Computed values

| crystal | space group | functional | remark | ΔE$_f$ [eV/atom] | measured |
|---|---|---|---|---|---|
| TiWCu3Ni3 | Pmm2 | DFT-LDA | doubtful: it includes the strain energy of another functional's geometry | 0.10 | - |
| rutile-type ZrO$_2$ | - | DFT (PBEsol) | - | -3.49 | ZrO2 (phase not stated): formation enthalpy -1090 kJ/mol (298 K) |
| willemite-II Si$_3$N$_4$ | - | DFT (PBE) | doubtful | -1.00 | Si3N4 (P63): formation enthalpy -828 kJ/mol (powder, 298.15 K, fluorine combustion calorimetry) |
| monoclinic Al$_7$P$_6$As | No. 8 | PET-MAD-S 1.6 (machine-learned potential) | - | -0.72 | - |
| trigonal lanthanum aluminum oxide (La$_5$AlO$_9$) | No. 156 | DFT (PBEsol) | - | -3.24 | - |
| In2GaAs3 | Cc | AM05 | doubtful: it includes the strain energy of another functional's geometry | -0.23 | - |
| orthorhombic cobalt aluminum oxide (Co$_2$AlO$_4$) | No. 74 | PBE+U | - | -2.14 | - |
| orthorhombic strontium nickel niobium oxide (SrNi$_2$Nb$_2$O$_9$) | No. 41 | PBE+U | - | -2.29 | - |
| orthorhombic Ba-Cd-Sn compound BaCdSn$_2$ | No. 38 | LAK | doubtful: it includes the strain energy of another functional's geometry | -0.18 | - |
| Lu2ScAlO6 | P4/mmm | r2SCAN meta-GGA | doubtful: it includes the strain energy of another functional's geometry | -3.27 | - |
| orthorhombic ordered SnW$_{0.5}$Mo$_{0.5}$Se$_4$ | No. 44 | r2SCAN meta-GGA | doubtful: it includes the strain energy of another functional's geometry | -0.29 | - |
| orthorhombic niobium vanadium nitride (NbVN$_2$) | No. 44 | PET-OMat-S (machine-learned potential) | - | -1.14 | - |
| TiZrO4 | P-4m2 | DFT (PBE) | - | -3.11 | TiZrO4 (Pbcn): formation enthalpy -2024.1 kJ/mol (298 K) |
| trigonal Ge$_7$C | No. 156 | DFT (PBE) | doubtful: it includes the strain energy of another functional's geometry | 0.37 | - |
| monoclinic Mg$_3$GeO$_4$ | No. 8 | DFT-LDA | doubtful: it includes the strain energy of another functional's geometry | -2.31 | - |
| cubic Ag-Co-Sn compound Ag$_2$CoSn | No. 225 | DFT-LDA | doubtful: it includes the strain energy of another functional's geometry | 0.47 | - |
| hexagonal ordered Cs$_3$P$_{0.5}$As$_{0.5}$ | No. 187 | DFT (PBE) | - | -0.20 | - |
| orthorhombic ordered PbGe$_{0.5}$Si$_{0.5}$O$_4$ | No. 35 | optB86b-vdW | - | -1.58 | - |
| orthorhombic yttrium scandium gallium nitride (YSc$_6$GaN$_8$) | No. 25 | DFT (PBE) | - | -1.60 | - |
| trigonal ReNbS$_3$Se | No. 156 | rev-vdW-DF2 | doubtful: it includes the strain energy of another functional's geometry | -0.74 | - |
| tetragonal Ru-Ni-Cu compound RuNiCu$_2$ | No. 123 | DFT (PBEsol) | - | 0.30 | - |
| trigonal Ti$_2$HfS$_5$Se | No. 156 | DFT (PBE) | doubtful: it includes the strain energy of another functional's geometry | -1.40 | - |
| trigonal ZrHfSiO$_6$ | No. 156 | DFT (PBEsol) | doubtful: it includes the strain energy of another functional's geometry | -2.86 | - |
| rhombohedral rhodium lead sulfide (Rh$_3$Pb$_2$S$_2$) | No. 166 | SevenNet-0 (machine-learned potential) | - | -0.38 | - |